Simulation summary

Q: What does GGA-PBEsol give for C54-TiSi₂ ((001) biaxial strain, ε = +3.6%)?
A: The unit-cell parameter a is 4.933 angstrom, the unit-cell edge length b is 8.477 angstrom, the lattice constant c is 8.424 angstrom, the crystallographic density D_x is 3.923 g cm⁻³, the average nearest-neighbor distance is 2.537 angstrom and the distance from titanium to the closest atom in its first coordination shell is 2.545 angstrom.
Experiment gives TiSi2 (Fddd) a = 4.8, b = 8.268, c = 8.552 Å (diffraction, on the paper's own axes). Experiment gives unstrained TiSi2 (Fddd) a density of 4.07 g/cm³.

Q: What does r2SCAN meta-GGA give for monoclinic GaSc₂YN₄ [C2/m, no. 12]?
A: The conduction-band effective mass is 0.30 mₑ.